Simulation summary

tetragonal Be$_2$Ir$_2$Mg (P4/mbm, no. 127) by r2SCAN => volume 11.7 Å³/atom
Ga2TeSe (Pmma) by HSE06+D3 => volume 26.3 Å³/atom
tetragonal chalcocite (Cu$_2$S) by r2SCAN => volume 14.5 Å³/atom [observed: volume = 15.02 Å³/atom (diffraction)]
tetragonal PbLi$_2$GeTe$_4$ (I$\bar{4}$2m, no. 121) by PBEsol => volume 28.5 Å³/atom
Zn3Ga4Al3Ge3N13 (P63) by r2SCAN => volume 11.2 Å³/atom
rhombohedral Th$_4$CN$_3$ (R$\bar{3}$m, no. 166) by r2SCAN => volume 17.8 Å³/atom
monoclinic Ta$_4$Zr$_2$C$_5$ (C2/m, no. 12) by r2SCAN => volume 12.7 Å³/atom
orthorhombic SnTc$_2$Mo$_7$ (Cmcm, no. 63), ISPIN = 1 by r2SCAN+rVV10 => volume 16.1 Å³/atom